Simulation summary

Li3V3NbO8 (C2/m), -3% biaxial strain in the (001) plane by PBE+U -> magnetic moment per atom 0.16 μB per atom
cubic perovskite SrVO3, -0.5% biaxial strain in the (111) plane by GGA-PBEsol -> magnetic moment per atom 0.00 μB per atom
VPt3 (Pm-3m) by r²SCAN -> magnetic moment per atom 0.32 μB per atom; vs experiment: saturation moment per atom = 0.0253 μB (Cu3Au type, atomically ordered)
Cu2MnSn (Cmcm), -1.5% biaxial strain in the (100) plane by optB88-vdW -> magnetic moment per atom 0.86 μB per atom; vs experiment: unstrained Cu2MnSn (L2_1, Fm-3m): saturation moment per atom = 1.03 μB
CsCl-type CoSi (Pm-3m) by HSEsol -> magnetic moment per atom 0.47 μB per atom
VFeCoGe (F-43m) by GGA-PBE -> magnetic moment per atom 0.49 μB per atom; vs experiment: VFeCoGe (alloy, Im-3m): saturation moment per atom = 0.4481 μB (100 K, magnetization isotherm to 3 T)
cubic PbVO3 (Pm-3m) by GGA-PBE (remark: doubtful) -> magnetic moment per atom 0.07 μB per atom
siderite (FeCO3) (R-3c), on the lattice of MnCO3 by GGA-PBE -> magnetic moment per atom 0.00 μB per atom
FeNiHgPb (P4mm) by LDA -> magnetic moment per atom 0.68 μB per atom
CoZrH3 (Cmcm), spins alternating (001) planes by vdW-DF2 -> magnetic moment per atom 0.00 μB per atom
NaKNiF4 (I4mm) by HSE03 -> magnetic moment per atom 0.29 μB per atom
iron(II) oxide (P42/mmc) by GGA-PBEsol (remark: not the ground state) -> magnetic moment per atom 1.08 μB per atom
K2MgCrF7 (Imma) by r²SCAN -> magnetic moment per atom 0.27 μB per atom
LiGaVS4 (Imma) by GGA-PBE -> magnetic moment per atom 0.14 μB per atom
PbMnTi2O6 (P4/mmm) by PBE+U -> magnetic moment per atom 0.50 μB per atom
CoAg3 (Pmm2), +3% uniaxial strain along [100], other dimensions held by GGA-PBEsol -> magnetic moment per atom 0.42 μB per atom
VFeNiSi (I-4m2) by PW91 -> magnetic moment per atom 0.00 μB per atom
InCrO3 (R3c), -1% biaxial strain in the (11-20) plane by GGA-PBE -> magnetic moment per atom 0.60 μB per atom
YCo5 (P6/mmm), -1.5% biaxial strain in the (0001) plane, other dimensions held by vdW-DF-C09 -> magnetic moment per atom 1.05 μB per atom; vs experiment: unstrained YCo5 (CaCu5 type, P6/mmm): saturation moment per atom = 1.39 μB (4.2 K)
L12-ordered NiPd3, on the lattice of Al3Ni by LDA (remark: doubtful) -> magnetic moment per atom 0.32 μB per atom
Mn3IrAl3Sn (P-6m2), -2.4% biaxial strain in the (0001) plane by r²SCAN -> magnetic moment per atom 1.19 μB per atom
RbCoRhF6 (Imma) by r²SCAN -> magnetic moment per atom 0.00 μB per atom
LaTiAl2O6 (P4/mmm) by GGA-PBEsol -> magnetic moment per atom 0.10 μB per atom
Be2Ti (Fd-3m), at 9 GPa by HSE -> magnetic moment per atom 0.45 μB per atom
Cs2Fe2Cl3I3 (Cm) by HSEsol -> magnetic moment per atom 0.80 μB per atom
Ta2CrN3 (P-62m) by GGA-PBEsol -> magnetic moment per atom 0.25 μB per atom
cobalt metagermanate (C2/c), spins ferromagnetic by r²SCAN -> magnetic moment per atom 0.60 μB per atom
CdCl2-type CoCl2 (R-3m), +1.6% uniaxial strain along [11-20], other dimensions held by LDA+U -> magnetic moment per atom 1.00 μB per atom
FeIr6Au (P4/mmm) by GGA-PBE -> magnetic moment per atom 0.38 μB per atom
FePtNi2 (Pmm2), +1.5% uniaxial strain along [100] by PW91 -> magnetic moment per atom 1.18 μB per atom
Mn6RuPtC2 (P4/mmm), on the lattice of Mn6RuPtN2 by GGA-PBE (remark: doubtful) -> magnetic moment per atom 0.91 μB per atom
molysite (ferric chloride) (R-3), +3% uniaxial strain along [11-20] by rVV10 (remark: not the ground state) -> magnetic moment per atom 1.25 μB per atom